First-principles data

PBEsol run on TaMoN (P4/nmm), -2% uniaxial strain along [001] finished: volume = 12.0 Å³ per atom [observed: unstrained TaMoN (P4/nmm): volume = 12.34 Å³/atom (diffraction)]